Calculations on potassium hexachlorotungstate(IV) (Fm-3m, cubic) with DFT-PBEsol yield a density of 3.498 g/cm^3, an avg. NN distance rNN of 2.591 Å, a length of lattice vector a of 9.660 Å and a mean distance d_avg of the 6 nearest atoms from the W site of 2.356 Å. As measured, it has a = 9.88 Å (K2PtCl6 type). Calculations on BiAlO3 (R-3) with DFT-PBEsol yield a density of 6.676 g/cm^3, an avg. NN distance rNN of 1.940 Å, a length of lattice vector a of 5.009 Å and a mean distance d_avg of the 6 nearest atoms from the Al site of 1.903 Å. Experimentally, BiAlO3 (perovskite, R3c) has a density of 8.201 g/cm³ (from unit-cell volume). Calculations on niobium diselenide (I4_1/a, tetragonal) with DFT-PBEsol yield a density of 6.082 g/cm^3, an avg. NN distance rNN of 2.483 Å, a length of lattice vector a of 12.41 Å, a cell length c of 7.120 Å and a mean distance d_avg of the 3 nearest atoms from the Se site of 2.574 Å. Experiment gives NbSe2 (2H, P63/mmc) a density of 6.3 g/cm³. Calculations on TeMoO6 (P4/mmm) with DFT-PBEsol yield a density of 4.884 g/cm^3, an avg. NN distance rNN of 1.890 Å, a length of lattice vector a of 3.788 Å, a cell length c of 7.570 Å and a mean distance d_avg of the 6 nearest atoms from the Te site of 1.897 Å. Calculations on B2 HfRu with DFT-PBEsol yield a density of 14.13 g/cm^3, an avg. NN distance rNN of 2.774 Å, a length of lattice vector a of 3.203 Å and a mean distance d_avg of the 8 nearest atoms from the Ru site of 2.774 Å. As measured, it has a = 3.233 Å (diffraction). With DFT-PBE, we obtain for Mg2SnSiO6 (R3) a density of 4.695 g/cm^3, an avg. NN distance rNN of 1.897 Å, a length of lattice vector a of 5.086 Å, a cell length c of 13.80 Å and a mean distance d_avg of the 6 nearest atoms from the Sn site of 2.087 Å. Calculations on In3Al3NSb5 (P3m1, trigonal) with DFT (LDA) yield a density of 5.179 g/cm^3, an avg. NN distance rNN of 2.559 Å, a length of lattice vector a of 4.274 Å, a cell length c of 21.24 Å and a mean distance d_avg of the 4 nearest atoms from the N site of 2.398 Å. Calculations on CuAuRe2O8 (I-4, tetragonal) with DFT-PBEsol yield a density of 8.156 g/cm^3, an avg. NN distance rNN of 1.832 Å, a length of lattice vector a of 5.506 Å, a cell length c of 10.22 Å and a mean distance d_avg of the 4 nearest atoms from the Cu site of 2.156 Å. With DFT-PBE, we obtain for CaLaAl8 (Cmmm, orthorhombic) a density of 3.072 g/cm^3, an avg. NN distance rNN of 2.753 Å, a length of lattice vector a of 6.190 Å, a cell parameter along the b axis of 11.13 Å, a cell length c of 6.192 Å and a mean distance d_avg of the 16 nearest atoms from the La site of 3.443 Å. With DFT-PBE, we obtain for K5NBr2 (P4/mmm, tetragonal) a density of 2.209 g/cm^3, an avg. NN distance rNN of 3.159 Å, a length of lattice vector a of 4.855 Å, a cell length c of 11.78 Å and a mean distance d_avg of the 9 nearest atoms from the Br site of 3.679 Å. Calculations on Ni8CO (P4/mmm, tetragonal) with DFT-PBEsol yield a density of 8.176 g/cm^3, an avg. NN distance rNN of 1.979 Å, a length of lattice vector a of 3.700 Å, a cell length c of 7.382 Å and a mean distance d_avg of the 6 nearest atoms from the O site of 1.869 Å. Calculations on wurtzite aluminum antimonide with DFT-PBEsol yield a density of 4.211 g/cm^3, an avg. NN distance rNN of 2.668 Å, a length of lattice vector a of 4.349 Å, a cell length c of 7.162 Å and a mean distance d_avg of the 4 nearest atoms from the Sb site of 2.671 Å. Measurements on AlSb (F-43m) find a density of 4.26 g/cm³ (300 K).